Crystal	Space group	observed	Method	Result
In3Rh	P42/mnm	-	r2SCAN	orientation-averaged linear expansion coefficient α(300 K) 9.7 ppm/°C; mean coefficient of linear thermal expansion from 300 to 1000 K 10.1 ppm/°C; fully quasi-harmonic thermal expansion coefficient at 300 K 10.3 ppm/°C; thermal expansivity due to electrons 0.1 ppm/°C; Gruneisen constant at 300 K 1.35; thermal pressure coefficient at 300 K 2.4 MPa/K
double perovskite strontium aluminum tantalate	-	linear thermal expansion coefficient 9.7 10⁻⁶/K (300 K)	r2SCAN	orientation-averaged linear expansion coefficient α(300 K) 7.5 ppm/°C; mean coefficient of linear thermal expansion from 300 to 1000 K 8.9 ppm/°C; fully quasi-harmonic thermal expansion coefficient at 300 K 7.8 ppm/°C; Gruneisen constant at 300 K 1.54; thermal pressure coefficient at 300 K 4.2 MPa/K; ΔVZP/V_static 0.70 % of volume
rock-salt TiC	Fm-3m	linear thermal expansion coefficient 7.6 10⁻⁶/K (CVD fiber)	r2SCAN	orientation-averaged linear expansion coefficient α(300 K) 5.9 ppm/°C; mean coefficient of linear thermal expansion from 300 to 1000 K 7.5 ppm/°C; fully quasi-harmonic thermal expansion coefficient at 300 K 6.0 ppm/°C; Gruneisen constant at 300 K 1.62; thermal pressure coefficient at 300 K 4.5 MPa/K; ΔVZP/V_static 0.76 % of volume
chalcopyrite copper aluminum selenide	-	-	r2SCAN	orientation-averaged linear expansion coefficient α(300 K) 8.8 ppm/°C; mean coefficient of linear thermal expansion from 300 to 1000 K 9.5 ppm/°C; fully quasi-harmonic thermal expansion coefficient at 300 K 9.2 ppm/°C; Gruneisen constant at 300 K 1.06; thermal pressure coefficient at 300 K 1.9 MPa/K; ΔVZP/V_static 0.49 % of volume
HfMoSi	Pnma	-	r2SCAN	orientation-averaged linear expansion coefficient α(300 K) 6.1 ppm/°C; mean coefficient of linear thermal expansion from 300 to 1000 K 6.7 ppm/°C; fully quasi-harmonic thermal expansion coefficient at 300 K 6.3 ppm/°C; Gruneisen constant at 300 K 1.58; thermal pressure coefficient at 300 K 3.6 MPa/K; ΔVZP/V_static 0.33 % of volume
L10-ordered IrMn	-	-	r2SCAN	orientation-averaged linear expansion coefficient α(300 K) 9.1 ppm/°C; mean coefficient of linear thermal expansion from 300 to 1000 K 9.8 ppm/°C; fully quasi-harmonic thermal expansion coefficient at 300 K 9.6 ppm/°C; thermal expansivity due to electrons 0.2 ppm/°C; Gruneisen constant at 300 K 2.05; thermal pressure coefficient at 300 K 5.9 MPa/K
perovskite O3TiY	Pnma	-	r2SCAN+U	orientation-averaged linear expansion coefficient α(300 K) 9.6 ppm/°C; mean coefficient of linear thermal expansion from 300 to 1000 K 11.0 ppm/°C; fully quasi-harmonic thermal expansion coefficient at 300 K 10.1 ppm/°C; Gruneisen constant at 300 K 1.83; thermal pressure coefficient at 300 K 5.2 MPa/K; ΔVZP/V_static 0.77 % of volume
Ca2O16Zr7	R-3	-	r2SCAN	orientation-averaged linear expansion coefficient α(300 K) 8.1 ppm/°C; mean coefficient of linear thermal expansion from 300 to 1000 K 9.4 ppm/°C; fully quasi-harmonic thermal expansion coefficient at 300 K 8.4 ppm/°C; Gruneisen constant at 300 K 1.71; thermal pressure coefficient at 300 K 4.4 MPa/K; ΔVZP/V_static 0.68 % of volume
brookite titanium(IV) oxide	Pbca	linear thermal expansion coefficient 11 10⁻⁶/K (brookite, polycrystal); TiO2 (rutile, P42/mnm): Grüneisen parameter 1.72 (298 K, thermal, from Hill average bulk modulus, ultrasonic pulse)	r2SCAN	orientation-averaged linear expansion coefficient α(300 K) 6.1 ppm/°C; mean coefficient of linear thermal expansion from 300 to 1000 K 7.5 ppm/°C; fully quasi-harmonic thermal expansion coefficient at 300 K 6.3 ppm/°C; Gruneisen constant at 300 K 1.35; thermal pressure coefficient at 300 K 3.9 MPa/K; ΔVZP/V_static 0.67 % of volume
ordered InSb0.5As0.5	P-4m2	-	r2SCAN+rVV10	orientation-averaged linear expansion coefficient α(300 K) 5.1 ppm/°C; mean coefficient of linear thermal expansion from 300 to 1000 K 5.5 ppm/°C; fully quasi-harmonic thermal expansion coefficient at 300 K 5.3 ppm/°C; Gruneisen constant at 300 K 0.63; thermal pressure coefficient at 300 K 0.79 MPa/K; ΔVZP/V_static 0.27 % of volume
SnO2	Pbcn	SnO2 (phase not stated): linear thermal expansion coefficient 4 10⁻⁶/K (approximate, below 300 C); SnO2 (rutile, P42/mnm): Grüneisen parameter 0.892 (298 K, thermodynamic, from measured expansion, bulk modulus and heat capacity)	r2SCAN	orientation-averaged linear expansion coefficient α(300 K) 4.0 ppm/°C; mean coefficient of linear thermal expansion from 300 to 1000 K 5.3 ppm/°C; fully quasi-harmonic thermal expansion coefficient at 300 K 4.1 ppm/°C; Gruneisen constant at 300 K 0.90; thermal pressure coefficient at 300 K 2.3 MPa/K; ΔVZP/V_static 0.62 % of volume
ZnS (zinc(II) sulfide)	P3m1	ZnS (phase not stated): linear thermal expansion coefficient 7 10⁻⁶/K (300 K, standard grade), Grüneisen parameter 0.76 (298 K)	r2SCAN	orientation-averaged linear expansion coefficient α(300 K) 6.3 ppm/°C; mean coefficient of linear thermal expansion from 300 to 1000 K 7.2 ppm/°C; fully quasi-harmonic thermal expansion coefficient at 300 K 6.5 ppm/°C; Gruneisen constant at 300 K 0.76; thermal pressure coefficient at 300 K 1.5 MPa/K; ΔVZP/V_static 0.52 % of volume
Heusler AlMnNi2	-	-	r2SCAN	orientation-averaged linear expansion coefficient α(300 K) 9.9 ppm/°C; mean coefficient of linear thermal expansion from 300 to 1000 K 10.8 ppm/°C; fully quasi-harmonic thermal expansion coefficient at 300 K 10.3 ppm/°C; thermal expansivity due to electrons 0.1 ppm/°C; Gruneisen constant at 300 K 1.50; thermal pressure coefficient at 300 K 4.8 MPa/K
N3OTi4	Pm-3m	-	r2SCAN	orientation-averaged linear expansion coefficient α(300 K) 8.0 ppm/°C; mean coefficient of linear thermal expansion from 300 to 1000 K 9.7 ppm/°C; fully quasi-harmonic thermal expansion coefficient at 300 K 8.4 ppm/°C; thermal expansivity due to electrons 0.1 ppm/°C; Gruneisen constant at 300 K 1.95; thermal pressure coefficient at 300 K 6.6 MPa/K
MgB4	Pnma	volume 9.04 Å³/atom (diffraction)	r2SCAN	orientation-averaged linear expansion coefficient α(300 K) 5.7 ppm/°C; fully quasi-harmonic thermal expansion coefficient at 300 K 5.9 ppm/°C; Gruneisen constant at 300 K 1.05; thermal pressure coefficient at 300 K 2.7 MPa/K; ΔVZP/V_static 1.23 % of volume; mean atomic volume Vat (T = 300 K) 9.02 Å3/atom